Simulation summary

compound	symmetry	case	theory	result	experiment
Sc₃CuO	No. 63	-1% [100] uniaxial strain	DFT (r2SCAN)	lattice constant a 3.266 Å; lattice constant b 11.35 Å; lattice constant c 8.687 Å; density 4.424 g/cm³; mean distance to the nearest neighbour 2.346 Å; shortest distance from Sc to its first shell of neighbours 2.253 Å	-
BaGaO3	Pm-3m	-	MACE-MPA-0 (machine-learned potential)	shear modulus (Hill average) 49.54 GPa; Young's modulus (Hill average) 131.4 GPa; elastic constant C11 192.1 GPa; elastic constant C12 92.64 GPa; elastic constant C44 49.41 GPa; Poisson's ratio (Hill average) 0.326	-
β-tungsten	-	-	PET-OMat-S (machine-learned potential)	volume 16 Å³/atom	volume = 16.42 Å³/atom (diffraction)
ordered W₀.₇₅Mo₀.₂₅S₂	No. 44	(010)-plane biaxial strain: -3%	HSEsol	computed smallest direct gap 1.941 eV	W0.75Mo0.25S2 (alloy, P63/mmc): band gap = 2.27 eV (1 layer, 300 K, scanning tunnelling spectroscopy)